First-principles data

TiMoReS6 (Cm), at p = 1.5 GPa | HSE06+D3(BJ) | density of states N(E) averaged over approximately EF ± 0.2 eV 0.119 states/eV per atom
WPd6Zn (P4/mmm) | PBEsol | density of states N(E) averaged over approximately EF ± 0.2 eV 0.368 states/eV per atom | VRH shear modulus G 93.17 GPa | Hill Young's modulus EH 243.7 GPa | c11 307.2 GPa | c12 171.3 GPa | c13 166.1 GPa
cubic double perovskite barium zinc tungstate, (110) biaxial strain, ε = +1.2% | PET-OMAD-S (machine-learned potential) | average volume per atom 13 Å3/atom [observed: unstrained Ba2ZnWO6 (Fm-3m): volume = 13.37 Å³/atom (diffraction)]
LaZn4In (Cmmm) | PET-OMAD-S (machine-learned potential) | VRH shear modulus G 35.51 GPa | Hill Young's modulus EH 91.57 GPa | VRH Poisson's ratio 0.289 | longitudinal wave speed cL in a polycrystal 3.981 km s⁻¹ | S-wave velocity of the polycrystalline material 2.168 km s⁻¹ | Debye temperature (elastic) 270.4 K